Computed values

formula; space group; system; method; remark; result; experimental value
ellisite (Tl3AsS3); R3m; -; r²SCAN; -; "lattice constant a 9.701 Å; lattice constant c 7.109 Å; density 6.743 g/cm³; mean distance to the nearest neighbour 2.596 Å"; a = 9.57, c = 6.991 Å (diffraction), density = 7.1 g/cm³ (ellisite, synthetic)
zinc-blende GeC; F-43m; -; PBE; -; theoretical smallest direct gap 3.300 eV; -
NbSi7C8; P3m1; -; LDA; -; volume 10.7 Å³/atom; -
Sr2Hf2SiCl5; Immm, No. 71; -; PBE; doubtful: it includes the strain energy of another functional's geometry; formation energy -1.74 eV/atom; -
NbP; I41md; -; LDA; -; volume 15.5 Å³/atom; -
HfTaNbN3; Imm2, No. 44; under uniaxial strain of +1.2% in the [001] direction; PET-OMat-S (machine-learned potential); -; "energy relative to the unstrained cell 1.395 meV/atom; uniaxial stress, positive in tension 3.179 GPa"; -
Pd3Co; C2/c; -; PBEsol; -; net magnetic moment 0.77 μB/atom; Pd3Co (alloy, Fm-3m): saturation moment per atom = 0.85 μB (magnetic induction)
cubic SrZrO3; Pm-3m, No. 221; -; rSCAN; -; volume 14.2 Å³/atom; SrZrO3 (Pnma): volume = 13.79 Å³/atom (diffraction)
HfTi2W3N6; P3m1, No. 156; -; SCAN; -; volume 10.1 Å³/atom; -
Bi2Ga2As3Br3; -; 2D form, lattice fixed to that of Bi2In2As3Br3; HSE06@PBE; doubtful; ionization energy 6.00 eV; -
CaZnHf2O6; P4/mmm, No. 123; -; LDA; doubtful: the gap is so narrow that the bands may be crossed or inverted; theoretical smallest direct gap 0.263 eV; -
Ta2Nb4C3; P-3m1, No. 164; +1.5% strain along [1-100], no Poisson relaxation; rev-vdW-DF2; doubtful; density of states within about 0.2 eV of the Fermi level 0.367 states/eV per atom; -
wurtzite InSb; -; -; LAK; -; volume 37.7 Å³/atom; InSb (F-43m): volume = 33.98 Å³/atom (diffraction)
Sc2TeSe; P3m1, No. 156; -; PET-OMAD-S (machine-learned potential); doubtful: it includes the strain energy of another functional's geometry; formation energy -1.28 eV/atom; -
Zr4SSeTe6; P3m1; -; rev-vdW-DF2; -; volume 28.6 Å³/atom; -
Cs2O; R-3m, No. 166; sheared by +4.5% between the [0001] and [1-100] axes; PET-MAD-S 1.6 (machine-learned potential); -; "energy relative to the unstrained cell 0.876 meV/atom; shear stress 0.128 GPa"; -